LaPt₆Ga₄ (#187), Hg_{Ga} defect (9-fold site), substituted fraction x = 1/12 by MS-PBEl (remark: doubtful: it includes the strain energy of another functional's geometry) → substitution energy E_sub 2.77 eV
CsKCd₂P₂ (#164) by PET-MAD-S 1.6 (machine-learned potential) → bulk elastic modulus 33 GPa
SnAu, (110)-oriented slab, thickness ≈ 15 Å, Al substituted for the outermost Sn by GGA-PBEsol → ⟨d_NN⟩ 2.853 Å, distance between the outermost atomic planes 11.94 Å, distance from a substituent to the closest unsubstituted atom of the slab 2.645 Å
Zn2AlNO2 (Cmc21), (100) surface, 4.7 Å film by r²SCAN → calculated band-gap energy 2.51 eV
AgAl (#11) by HSE → DOS near E_F (about ±0.4 eV) 0.197 states/eV per atom
Ti₆Sn₂O (#164), (0001) facet, 9.4 Å thick film by PBEsol+DMFT → largest persistent d-electron local moment in the paramagnet 0.500 Bohr magnetons, largest instantaneous d-shell magnetic moment 1.727 Bohr magnetons, ratio of the quasiparticle effective mass to the band mass 1.456
In₅AlNP₅ (#8), neutral Va_{In} defect (site 1 of 5), 24-site supercell by r²SCAN (remark: doubtful: the moment doesn't fit the electron count, so bands are partly filled on this k-mesh) → total magnetization of the cell 2.444 Bohr magnetons, maximum atom-resolved spin moment 0.683 Bohr magnetons
TiCo2Se3 (P21/m), neutral Ti vacancy, 24-atom cell by r²SCAN+rVV10 → DOS near E_F (about ±0.4 eV) 0.453 states/eV per atom, spin polarisation of the electronic states near the Fermi level -37.30 %, total magnetization of the cell 17.83 Bohr magnetons, maximum atom-resolved spin moment 2.108 Bohr magnetons
SnGe₃Se₃Te (#160) by r²SCAN → enthalpy of formation -0.18 eV per atom
PrZnSbO (#129) by GGA-PBEsol → maximum atom-resolved spin moment 1.876 Bohr magnetons
AgTeI (#12), (010) facet, 8.4 Å thick film by r²SCAN (remark: doubtful: it includes the strain energy of another functional's geometry) → γ_surf 0.36 J/m²
Ta₃W₂Mo₄ (#164), neutral Va_{W} defect, 36-site supercell by r²SCAN → DOS near E_F (about ±0.4 eV) 0.620 states/eV per atom
Ba₂Pt₆GaAs (#166), neutral Baᵢ defect, 30-site supercell by GGA-PBEsol → DOS near E_F (about ±0.4 eV) 0.349 states/eV per atom
SrRh₂As₂ (#139), (100) facet, 8.1 Å thick film by GGA-PBEsol → E_vac − E_F 3.97 eV
Pt3TeS4Se (R3) by r²SCAN+rVV10 → enthalpy of formation -0.46 eV per atom
MgAg2Ga5 (Pbam), Si substituting for Ga (site 2 of 3), 1 in 20 by GGA-PBEsol → DOS near E_F (about ±0.4 eV) 0.326 states/eV per atom
Y₈SiAs₄S₃ (#166), neutral As_{S} defect, 32-atom supercell, referenced to the pure elements by r²SCAN → defect formation energy 1.10 eV
VCu2 (I4/mmm), (001) surface, 11.3 Å film by r²SCAN → γ_surf 1.87 J/m²
Ta₃Ga₂N (#213), (001) facet, 3.5 Å thick film by r²SCAN → γ_surf 2.47 J/m²
Fe₂NiGa (#123) by r²SCAN → elastic stiffness coefficient c13 123.9 GPa, elastic stiffness coefficient c33 244.2 GPa, elastic stiffness coefficient c44 82.39 GPa, maximum atom-resolved spin moment 2.769 Bohr magnetons, Poisson's ratio (Voigt–Reuss–Hill average) 0.358
dehydroxylated pyrophyllite (Al₂Si₄O₁₁) by r²SCAN+D3(BJ) → lattice parameter a 5.183 Å, b-axis length 5.190 Å, lattice parameter c 9.355 Å, crystallographic density D_x 2.621 g/cm^3, ⟨d_NN⟩ 1.629 Å, Si–neighbour distance averaged over the 4 closest atoms 1.621 Å [experiment: a = 5.191 Å (powder X-ray diffraction, on the paper's own axes)]
Li₂PtH₆ (lithium hexahydridoplatinate(IV)) (#225), Fe_{Pt} defect, substituted fraction x = 1/8 by GGA-PBEsol → total magnetization of the cell 2 Bohr magnetons, maximum atom-resolved spin moment 1.690 Bohr magnetons
Ba₅Sr₅Mg₂ (#12), Na_{Sr} defect (13-fold site), substituted fraction x = 1/15 by r²SCAN → lattice parameter a 18.41 Å, b-axis length 6.269 Å, lattice parameter c 12.63 Å, average nearest-neighbor distance at the 13-coordinate dopant site 4.251 Å, ΔV_atom/V_atom -0.490 %
Cr₄SnSe₈ (#216), neutral Sn_{Se} defect (3-fold site), 26-atom supercell, referenced to the pure elements by r²SCAN → defect formation energy 2.80 eV
K₄MgCdSn₂ (#187), (112̄0) facet, 10.4 Å thick film by GGA-PBEsol → E_vac − E_CBM 2.67 eV
In4NPAs2 (Pmm2), Si substituting for P, 1 in 4 by HSE (remark: doubtful: it includes the strain energy of another functional's geometry) → substitution energy E_sub 1.97 eV
Sc₂CoAl₄Ge₂ (#139), Si_{Ge} defect, substituted fraction x = 1/8 by GGA-PBEsol → DOS near E_F (about ±0.4 eV) 0.314 states/eV per atom
Au₈In₂Ge (#71), (001) facet, 11.8 Å thick film by LDA (remark: doubtful) → DOS near E_F (about ±0.2 eV) 0.395 states/eV per atom
ZrMoGe (#62) by HSE12s → DOS near E_F (about ±0.4 eV) 0.354 states/eV per atom
rutile-type ZrO2 (P42/mnm), neutral O interstitial, 24-atom cell by GGA-PBEsol → calculated widest DOS gap near the Fermi level E_F 3.645 eV, calculated energy gap between occupied and unoccupied states 3.645 eV [experiment: undoped ZrO2 (phase not stated): band gap 5.8 eV]
CdSbP (#5), Bi_{Sb} defect, substituted fraction x = 1/8 by r²SCAN+SOC (remark: doubtful: it includes the strain energy of another functional's geometry) → substitution energy E_sub 0.32 eV
CoNiAs (#216), Pd_{Co} defect, substituted fraction x = 1/8 by HSE → DOS near E_F (about ±0.4 eV) 0.475 states/eV per atom